Calculated properties

SnAl₂Ti₅ (space group Fmmm, No. 69) | r2SCAN meta-GGA | cell volume per atom: 17 Å3/atom
HfAg₂S₃ (space group Cmce, No. 64) | r2SCAN meta-GGA | cell volume per atom: 20 Å3/atom; vs experiment: volume = 20.21 Å³/atom (diffraction)
CaNiGe (space group Pnma) | r2SCAN meta-GGA | cell volume per atom: 18 Å3/atom
As₁₆S₁₇ (space group P2, No. 3) | r2SCAN+rVV10 | cell volume per atom: 26 Å3/atom
Au₅Mn₂ (space group C2/m, No. 12) | r2SCAN meta-GGA | cell volume per atom: 17 Å3/atom; vs experiment: volume = 16.67 Å³/atom (diffraction)
ZnSe | r2SCAN meta-GGA | cell volume per atom: 23 Å3/atom; vs experiment: volume = 22.76 Å³/atom (diffraction)
VHfGe (space group P4/nmm, No. 129) | r2SCAN+rVV10 | cell volume per atom: 16 Å3/atom
In₂BaTe₄ (space group Cccm, No. 66) | r2SCAN meta-GGA | cell volume per atom: 39 Å3/atom